Computed values

Mg5Rh2 (P63/mmc, #194) | r²SCAN | volume: 18.1 Å³/atom; vs expt.: volume 18.09 Å³/atom (diffraction)
La2MgIn (Pmmm, #47) | r²SCAN | volume: 30.9 Å³/atom
SrMg2CrH8 (P-3m1) | r²SCAN | volume: 10.2 Å³/atom
Hf3MnAl3Ge2 (P-62m, #189) | r²SCAN | volume: 16.7 Å³/atom
SrCuGaF6 (C2, #5) | r²SCAN | volume: 14.4 Å³/atom
Ca5Pt3 (P63/mcm) | r²SCAN | volume: 24.9 Å³/atom
Ca2Ni9Ga (Cmmm) | r²SCAN | volume: 13.6 Å³/atom
ZnHfCl6 (P-31c, #163) | r2SCAN+rVV10 | volume: 24.6 Å³/atom
Pd3Cu3In2 (Pmmm, #47) | r²SCAN | volume: 14.9 Å³/atom
Mn2RuSn (I-4m2, #119) | r²SCAN | volume: 15.4 Å³/atom
Ti4NbAl (Cmcm, #63) | r²SCAN | volume: 17.0 Å³/atom
Ba2Mg3In5 (Ibam, #72) | r²SCAN | volume: 29.7 Å³/atom